DFT results

formula  space group  system  experiment  method  remark  result
PbSi2N4  I-42d  -  -  GGA-PBE  doubtful  hole effective mass (harmonic mean over directions) 2.218 m_e
Sc2GeSiO7  Cm  -  -  SevenNet-0+D3(BJ) (machine-learned potential)  -  formation energy from the elements -2.95 eV per atom
SbVSe4  P-6m2  -0.5% uniaxial strain along [11-20]  -  DFT-LDA  -  density of states N(E) averaged over approximately E_F ± 0.2 eV 0.512 states/eV per atom; spin polarization near E_F -30.68 %; largest atomic spin magnetic moment 0.980 μB
PdCo  P-6m2  -  -  EAM (force field)  without LO-TO splitting  highest Γ-point phonon frequency 262 cm^-1
fcc La  -  -  -  WC  -  average band velocity magnitude at E_F 3.823 10⁵ m/s
Mn2P  P-62m  no spin  Mn2P (P-62m): volume = 12.26 Å³/atom (diffraction)  GGA-PBEsol  -  cell volume per atom 10.6 A^3/atom
BiNiRbF6  Imma  -  -  PBE+U  -  formation energy from the elements -2.69 eV per atom
SnMgAs2  R3m  +1.5% uniaxial strain along [11-20], other dimensions held  -  GGA-PBEsol  doubtful: the k-mesh, or the interpolation on it, may be too coarse  density of states N(E) averaged over approximately E_F ± 0.2 eV 0.083 states/eV per atom
PbSnBa2O6  Fm-3m  -2% biaxial strain in the (001) plane  -  PET-MAD-S 1.6+D3(BJ) (machine-learned potential)  without LO-TO splitting  highest Γ-point phonon frequency 771 cm^-1
SnMgS2  P4mm  at 4 GPa  -  DFT-LDA  -  cell volume per atom 20.2 A^3/atom
cubic ZrO2  Fm-3m  at 6 GPa  -  GGA-PBEsol  -  hole effective mass (harmonic mean over directions) 0.702 m_e
BaSrHfRuO6  F-43m  -  -  r²SCAN+rVV10  -  density of states N(E) averaged over approximately E_F ± 0.2 eV 0.268 states/eV per atom; spin polarization near E_F -100 %; largest atomic spin magnetic moment 1.442 μB
MnIr  P4/mmm  -3% uniaxial strain along [110]  -  MACE-MPA-0 (machine-learned potential)  -  E_strain 7.371 meV/atom; uniaxial stress (+ tensile, − compressive) -5.903 GPa
SnMgN2  P3m1  -  -  SevenNet-l3i5 (machine-learned potential)  -  cell volume per atom 14.5 A^3/atom
In2YAlN4  Fmm2  -  -  GGA-PBEsol  doubtful: it relaxed to a cell whose proportions differ from the given one's by over 8%  E − E(I-4 ordering) -13.90 meV/atom
Ti5Ge3  P63/mcm  -1.5% uniaxial strain along [0001]  unstrained Ti5Ge3 (P63/mcm): volume = 16.06 Å³/atom (diffraction)  GGA-PBEsol  -  cell volume per atom 15.5 A^3/atom